Task: estimate the SevenNet-0 (machine-learned potential) result for Na3AuO (space group Pm-3m).
Answer: enthalpy of formation -0.86 eV/atom

Q: What does r2SCAN meta-GGA give for alumina (space group Pna21)?
A: The V/N is 9.0 A^3/atom.
As measured, it has a volume of 9.03 Å³/atom (diffraction).

Q: What does DFT (PBE) give for AuCu3-type LaBi3?
A: The incompressibility is 52 GPa.

Q: What does MACE-MPA-0 (machine-learned potential) give for CoZnTe2 (space group R-3m)?
A: The elastic stiffness c44 is 23.32 GPa, the Poisson's ratio from the Hill-averaged bulk and shear moduli is 0.322, the longitudinal sound velocity v_l (polycrystalline) is 3.548 km/s, the transverse elastic wave velocity in the polycrystal is 1.819 km/s and the θ_D from elastic constants is 219.3 K.